Task: estimate the r²SCAN result for Cs2NaScF6 (#123).
Answer: theoretical density 4.28 g/cc

Q: What does r²SCAN give for Rb2FeI4 (P21)?
A: The ΔE_f is -1.15 eV/atom.

Task: estimate the r²SCAN0 result for Cs3Sr2Br2Cl5 (#139).
Answer: ΔE_f -2.53 eV/atom

Task: estimate the r²SCAN result for YNi2In (#225).
Answer: theoretical density 7.92 g/cc, signed distance to the hull of all other phases (positive above) 107 meV atom⁻¹, cohesive energy 4.31 eV/atom and D(E_F) 0.62 per eV per atom

Task: estimate the PBE result for VRhP (Pnma).
Answer: atomic volume 13.2 Å³/atom

Task: estimate the r²SCAN+rVV10 result for Rb2GeSe3 (#12).
Answer: net spin moment 0.00 Bohr magnetons per atom

Task: estimate the r²SCAN+rVV10 result for Eu4As2O (#139).
Answer: net spin moment 4.00 Bohr magnetons per atom

Task: estimate the r²SCAN result for ZnBe5O6 (#31).
Answer: atomic volume 7.5 Å³/atom

Task: estimate the r²SCAN result for NaPbCu2F7 (#9).
Answer: atomic volume 13.5 Å³/atom

Task: estimate the HSEsol result for HgMoO4 (#88).
Answer: ΔE_f -1.41 eV/atom

Task: estimate the r²SCAN result for ThHfON2 (Pnma).
Answer: theoretical band gap E_g 2.29 eV

Task: estimate the r²SCAN+U result for Tl2HfF6 (#225).
Answer: atomic volume 18.6 Å³/atom

Q: What does r²SCAN+rVV10 give for LaI2 (I4/mmm)?
A: The atomic volume is 36.1 Å³/atom.
When it is measured, the volume is 35.81 Å³/atom (diffraction).

Task: estimate the DD-r²SCANH result for LiSi2BO6 (C2).
Answer: DD-r2SCANH minimum direct gap minus fundamental gap 0.00 eV

Q: What does HSE06 give for K2GeO2S (#12)?
A: The theoretical minimum direct band gap is 4.29 eV.

Task: estimate the G0W0@r²SCAN result for MgAlF5·2H2O (Imma).
Answer: minimum vertical band gap from one-shot GW with spin-orbit coupling 11.31 eV and lowest direct bandgap relative to the fundamental bandgap (one-shot GW with spin-orbit interaction) 0.14 eV

Q: What does r²SCAN+U give for CrMoO3 (#148)?
A: The atomic volume is 10.8 Å³/atom.

Task: estimate the r²SCAN+U result for Fe4O5 (#63).
Answer: atomic volume 10.1 Å³/atom
Experiment gives it a volume of 9.94 Å³/atom (diffraction).

Task: estimate the PBE result for Rb2AgVSe4 (#70).
Answer: theoretical minimum direct band gap 1.18 eV

Task: estimate the r²SCAN result for K2LiAl3F12 (#166).
Answer: ΔE_f -3.64 eV/atom

Task: estimate the r²SCAN result for Y3UN4 (#221).
Answer: maximum local moment m_max 1.58 μ_B, spontaneous magnetization 0.00 T and absolute value of the spin polarization at E_F 0.0 %

Q: What does r²SCAN give for Ce3Si5 (#189)?
A: The theoretical density is 5.27 g/cc, the signed distance to the hull of all other phases (positive above) is 7 meV atom⁻¹, the cohesive energy is 5.11 eV/atom and the D(E_F) is 0.42 per eV per atom.

Task: estimate the r²SCAN result for HfMoGe (#62) (nonmagnetic calculation).
Answer: G-modulus 102 GPa and modulus of elasticity 259 GPa

Task: estimate the r²SCAN+U result for NaAgFe2O4 (#194).
Answer: theoretical band gap E_g 1.82 eV

Q: What does r²SCAN give for Ni2CuZn (#123)?
A: The theoretical density is 9.12 g/cc, the cohesive energy is 3.76 eV/atom and the D(E_F) is 0.59 per eV per atom.

Q: What does HSE06 give for Na2Te (#194)?
A: The theoretical band gap E_g is 1.76 eV.

Q: What does r²SCAN+U give for KMnGaF7 (#74)?
A: The atomic volume is 14.3 Å³/atom.

Task: estimate the PBE result for Al(CN2)(NH2) (#46).
Answer: atomic volume 18.4 Å³/atom

Q: What does r²SCAN+U give for Ca2MnO3 (P-3m1)?
A: The maximum local moment m_max is 4.33 μ_B, the spontaneous magnetization is 0.00 T and the energy by which FM order is favored over the best competing order is -6 meV per magnetic atom.

Q: What does r²SCAN give for Gd2Si2Te (#166)?
A: The theoretical density is 6.99 g/cc, the signed distance to the hull of all other phases (positive above) is -31 meV atom⁻¹, the cohesive energy is 5.00 eV/atom and the D(E_F) is 0.33 per eV per atom.

Q: What does r²SCAN give for AlPS4 (#112)?
A: The atomic volume is 25.6 Å³/atom.
As measured, AlPS4 (P222) has a volume of 23.99 Å³/atom (diffraction).

Q: What does r²SCAN give for Ti6Nb7Mo3Cu2 (#99)?
A: The ΔE_f is -0.04 eV/atom.